intermetallic NbIrCo$_2$ in P4/mmm, -0.8% biaxial strain parallel to (110) by DFT-PBEsol (remark: without LO-TO splitting) → highest zone-center phonon 247 cm⁻¹
NbCrN in P4/nmm, +1% uniaxial strain along [001] by r2SCAN+SOC → theoretical band gap 0.0 eV
Sn3Te2Se in R32 by PET-OMat-S (machine-learned potential) (remark: without LO-TO splitting) → highest zone-center phonon 101 cm⁻¹
zirconium(IV) sulfide in C2/m by LDA (VWN) → theoretical smallest direct gap 1.058 eV
ordered InSn$_{0.5}$Ge$_{0.5}$Te$_2$ in P2/m by MACE-MPA-0 (machine-learned potential) → lowest optical phonon at the zone centre (negative if imaginary) 30.99 cm⁻¹
Cs2KIrH6 in Fm-3m by DD-RSH-CAM → theoretical band gap 5.8 eV
Rb$_2$ScCl$_5$ (rubidium scandium chloride) in P4/mmm by DFT-PBEsol → bulk modulus 13 GPa
YNi$_2$Ge$_2$ (yttrium nickel germanide) in Fmmm by DFT (LDA) → density of states within about 0.4 eV of the Fermi level 0.685 states/eV per atom
intermetallic TiNbPtAl$_5$ in Pmm2 by WC → density of states within about 0.2 eV of the Fermi level 0.495 states/eV per atom
BaBiPO$_6$ in P312 by DFT-PBEsol → volume 15 Å³ per atom
RbGaGeBrCl$_5$ in P1 by DFT-PBEsol → bulk modulus 15 GPa
HgZn$_5$Te$_6$ (mercury zinc telluride) in C222 by PET-MAD-S 1.6 (machine-learned potential) → lowest optical phonon at the zone centre (negative if imaginary) 36.37 cm⁻¹, mean lattice thermal conductivity at 300 K 3.944 W/(m K), mean lattice thermal conductivity at 300 K with a single isotope of each element 4.018 W/(m K)
ordered In$_{0.5}$Al$_{0.5}$S in Pnma by DFT-r2SCAN → hole mass (harmonic mean over directions) 0.512 m_e
Rb2AuAgSe2 in C2/m by DFT-r2SCAN → lowest optical phonon at the zone centre (negative if imaginary) 20.98 cm⁻¹, mean electronic relative permittivity 4.219, long-wavelength refractive index (mean over directions) 2.054
Y2PdAuAl4 in Amm2 by PET-OMat-S (machine-learned potential) → lowest optical phonon at the zone centre (negative if imaginary) 87.25 cm⁻¹
Cs2Pb2O3 in R-3m by DFT-PBEsol → volume 27 Å³ per atom
Ag3TaSe4 in P-43m by PET-OMat-S (machine-learned potential) (remark: without LO-TO splitting) → highest zone-center phonon 243 cm⁻¹
Na2AuCoO4 in Cm, -0.75% biaxial strain in the (100) plane by OFR2 → magnetic moment 0.0 μB per atom
TaV$_2$C$_3$ (tantalum vanadium carbide) in P4/nmm by DFT-r2SCAN → formation energy -0.6 eV per atom
CoSi in Pnma by DFT-PBEsol (remark: without LO-TO splitting) → highest zone-center phonon 466 cm⁻¹; vs experimental value: CoSi (P213): highest zone-centre phonon = 420 cm⁻¹ (single crystal, infrared reflectivity)
intermetallic RuNi$_2$AgAl$_4$ in P4/mmm by DFT-r2SCAN → formation energy -0.5 eV per atom
AgTlSnCl$_3$F$_3$ in P1 by DFT-PBEsol → bulk modulus 12 GPa
ordered HgSe$_{0.75}$S$_{0.25}$ in Amm2, external pressure of 1 GPa by MACE-MPA-0 (machine-learned potential) → volume 31 Å³ per atom
YB$_2$C$_2$ in P4/mbm, at the lattice parameters of LaB$_2$C$_2$ by DFT-PBEsol → phonon-limited resistivity at 300 K 29 μΩ cm
Al$_2$BiSbTe$_4$ in P2/m, external pressure of 3 GPa by DFT-r2SCAN → volume 27 Å³ per atom
Sr$_3$Al$_2$As$_3$P in C2, ε_[100] = +1.2%, uniaxial by PBEsol+D3 → theoretical smallest direct gap 1.161 eV
intermetallic V$_6$IrGa in Pm$\bar{3}$ by SCAN → formation energy -0.5 eV per atom
Li$_2$AgAs (lithium silver arsenide) in P6$_3$/mmc by DFT-r2SCAN → volume 17 Å³ per atom
LuTaN$_2$O in Ima2 by DFT-PBEsol → density 11.06 g/cm³, mean distance to the nearest neighbour 2.067 Å, lattice constant a 7.758 Å, lattice constant b 5.511 Å, lattice constant c 5.619 Å, mean distance from the Lu site to its 5 nearest neighbours 2.292 Å
ordered Sn$_{0.5}$Ge$_{0.5}$Se$_2$ in I$\bar{4}$ by DFT-PBEsol (remark: without LO-TO splitting) → highest zone-center phonon 278 cm⁻¹
TaNbSi$_3$C$_5$ in P3m1, external pressure of 3 GPa by DFT-r2SCAN → volume 12 Å³ per atom
TlAl$_3$P$_4$ (thallium aluminum phosphide) in P3m1 by PET-OMat-S (machine-learned potential) → bulk modulus 72 GPa